Q: What does PBEsol give for Ti3GaN in Pm-3m?
A: The volume is 13.4 Å³/atom.

Q: What does PBEsol give for LuC8 in P6/mmm (remark: without LO-TO splitting)?
A: The highest zone-center phonon frequency is 1487 cm-1.

Task: estimate the HSE06 result for AgTaCl6 in R-3, #148 (at p = 0.5 GPa).
Answer: lowest optical phonon at the zone centre (negative if imaginary) 36.53 cm⁻¹

Q: What does BLYP give for ordered MgS0.2Se0.8 in I4/mmm, #139 (+1.5% (001) biaxial strain, out-of-plane dimension fixed)?
A: The calculated band gap is 1.85 eV.

Task: estimate the r²SCAN+SOC result for AcGaF6 in R-3m, #166.
Answer: formation energy -3.73 eV/atom

Q: What does rev-vdW-DF2 give for NbZn2 in I4/mmm, #139?
A: The volume is 15.3 Å³/atom.
Experiment gives NbZn2 (P63/mmc) a volume of 15.02 Å³/atom (diffraction).

Q: What does SevenNet-0 (machine-learned potential) give for BaCd2 in Fd-3m, #227?
A: The shear modulus (Hill average) is 7.40 GPa, the Young's modulus (Hill average) is 20.32 GPa, the elastic constant C11 is 37.93 GPa, the elastic constant C12 is 21.34 GPa, the elastic constant C44 is 6.85 GPa and the Poisson's ratio (Hill average) is 0.374.

Q: What does r2SCAN give for BaCaSn3O8 in Cm, #8?
A: The density is 5.625 g/cm³, the mean distance to the nearest neighbour is 2.115 Å, the lattice constant a is 11.86 Å, the lattice constant b is 6.459 Å, the lattice constant c is 5.424 Å and the β of the conventional cell is 110.0 °.

Q: What does PBEsol give for GaAl2BAs4 in Pmm2?
A: The mean electron effective mass is 0.21 m_e.

Task: estimate the PBEsol result for CaSnS2 in P4/mmm, #123.
Answer: lowest optical phonon at the zone centre (negative if imaginary) 66.76 cm⁻¹

Q: What does rev-vdW-DF2 give for Au3Cu in P4/mmm?
A: The density of states within about 0.2 eV of the Fermi level is 0.295 states/eV per atom and the mean Fermi velocity is 10.99 10⁵ m/s.

Q: What does rVV10 give for ZrSn2S5Se in P3m1, #156?
A: The mean electron effective mass is 0.57 m_e.